## tetragonal aluminum niobate (space group P-4m2), under an applied pressure of 8 GPa
optB88-vdW results
volume: 9.6 Å³ per atom

## rock salt potassium fluoride, -1% [001] uniaxial strain
GGA-PBEsol results
static dielectric constant: 5.9
experiment: unstrained KF (Fm-3m): static permittivity 5.46

## tetragonal Ti2CTe2 (space group I4/mmm)
r2SCAN+rVV10 results
formation energy: -0.59 eV per atom

## rhombohedral ordered Al0.8Ga0.2N (space group R3m)
SCAN results
theoretical smallest direct gap: 3.690 eV

## MgGeN2 (space group P3m1), +3% uniaxial strain along [0001], other dimensions held
HSE06@PBE results
theoretical band gap: 1.39 eV
experiment: MgGeN2 (Pna21): band gap 4.28 eV (film, optical transmittance)

## tetragonal perovskite lead titanate
r²SCAN results
remark: doubtful
mean electron effective mass: 0.94 electron masses

## orthorhombic ordered Ta0.5Nb0.5P (space group Imm2), biaxially strained by +3% in the (001) plane
r²SCAN results
energy relative to the unstrained cell: 34.48 meV/atom
mean in-plane stress, positive in tension: 11.21 GPa

## body-centered cubic nickel
r2SCAN+rVV10 results
net magnetic moment: 0.61 μB per atom
experiment: Ni (bcc, Im-3m): saturation moment per atom 0.52 μB (film under 3.5 nm thick on GaAs(001))

## MgCuSnGeO6 (space group R3)
SevenNet-l3i5 (machine-learned potential) results
formation energy: -1.58 eV per atom

## low cristobalite (silica), [001] axis strained by -1.5%, remaining dimensions unchanged
Vashishta (force field) results
remark: without LO-TO splitting
highest zone-center phonon frequency: 597 cm⁻¹
experiment: unstrained SiO2 (P41212): highest zone-centre phonon 1196 cm⁻¹ (powder, infrared spectroscopy)

## trigonal AlSc2N3 (space group P-3m1), under an applied pressure of 3 GPa
r²SCAN results
theoretical band gap: 0.77 eV

## hexagonal WReS4 (space group P-6m2)
PBE+D3(BJ) results
volume: 17.2 Å³ per atom

## tetragonal RuHfSr2O6 (space group I4/m), in the unit cell of Sr2TiRuO6
GGA-PBE results
density of states within about 0.2 eV of the Fermi level: 0.245 states/eV per atom
spin polarisation near the Fermi level: -95.38 %
largest spin moment on one atom: 1.203 μB

## gallium selenide, 2D slab
GGA-PBE results
electron affinity: 4.02 eV

## Ca2FeVO6 (space group P4/mmm)
GGA-PBEsol results
formation energy: -2.49 eV per atom

## hexagonal Na6SbBi (space group P-6m2)
GGA-PBE results
formation energy: -0.41 eV per atom

## cubic platinum (space group Fm-3m)
revPBE results
density of states within about 0.2 eV of the Fermi level: 1.924 states/eV per atom
mean Fermi velocity: 3.928 10⁵ m/s
shear modulus (Hill average): 55.45 GPa
Young's modulus (Hill average): 154.1 GPa
elastic constant C11: 287.5 GPa
elastic constant C12: 205.2 GPa
experiment: shear modulus 60.9 GPa (fcc, 298 K, annealed), Young's modulus 172 GPa (293 K), C11 346.7 GPa (fcc, 298 K), C12 251 GPa (fcc)

## rhombohedral ordered ZrS1.5Te0.5 (space group R-3m)
SevenNet-l3i5 (machine-learned potential) results
volume: 25.8 Å³ per atom

## tetragonal HfGeSi2O8 (space group I-4m2)
GGA-PBE results
theoretical band gap: 1.67 eV

## rhombohedral ordered In0.5Ga0.5AlO3 (space group R3), biaxially strained by -3.6% in the (10-10) plane
GGA-PBEsol results
mean electron effective mass: 0.32 electron masses

## In2Ga2AlP5 (space group R3m)
GFN1-xTB (tight binding) results
remark: without LO-TO splitting
highest zone-center phonon frequency: 390 cm⁻¹

## L10 ZnPd
RPBE results
volume: 14.8 Å³ per atom
experiment: volume 14.06 Å³/atom (diffraction)

## rhombohedral bismuth chromite (space group R32)
GGA-PBEsol results
net magnetic moment: 0.60 μB per atom
experiment: BiCrO3 (C2/c): saturation moment per atom 0.01 μB (in a saturating field, approximate weak net moment of antiferromagnet, below 120 K)

## monoclinic ordered Si0.5Ge0.5O2 (space group P21/c), biaxially strained by +1.5% in the (001) plane
r²SCAN results
volume: 8.7 Å³ per atom

## tetragonal TiPbCaSrO6 (space group I-4), biaxially strained by -1.5% in the (001) plane
HSE results
theoretical band gap: 3.21 eV

## orthorhombic ordered W0.25Mo0.75Te2 (space group Pmm2), biaxially strained by -1.6% in the (010) plane
DFT-LDA results
hole mass (harmonic mean over directions): 0.681 m_e

## 2H-aluminum nitride
DFT-LDA results
remark: without LO-TO splitting
highest zone-center phonon frequency: 732 cm⁻¹
experiment: AlN (F-43m): highest zone-centre phonon 646 cm⁻¹ (film, infrared spectroscopic ellipsometry)

## tetragonal AlRuLa2O6 (space group P4/mmm)
RPBE results
remark: doubtful: it includes the strain energy of another functional's geometry
formation energy: -2.40 eV per atom

## InGa2Sb3 (space group P63mc)
GGA-PBE results
elastic constant C44: 19.47 GPa
Poisson's ratio (Hill average): 0.264
Vickers hardness (empirical estimate): 3.478 GPa
longitudinal speed of sound in a polycrystal: 3.670 km/s
transverse speed of sound in a polycrystal: 2.080 km/s
elastic Debye temperature: 216.4 K

## Ag3IBr2 (space group P-3m1)
GFN1-xTB (tight binding) results
theoretical band gap: 1.69 eV

## hexagonal zirconium nitride (space group P63/mmc)
PET-MAD-S 1.6 (machine-learned potential) results
volume: 12.6 Å³ per atom
experiment: ZrN (Fm-3m): volume 11.99 Å³/atom (diffraction)

## orthorhombic ordered Hf0.5Zr0.5GeO4 (space group Cmm2)
GGA-PBEsol results
theoretical smallest direct gap: 2.150 eV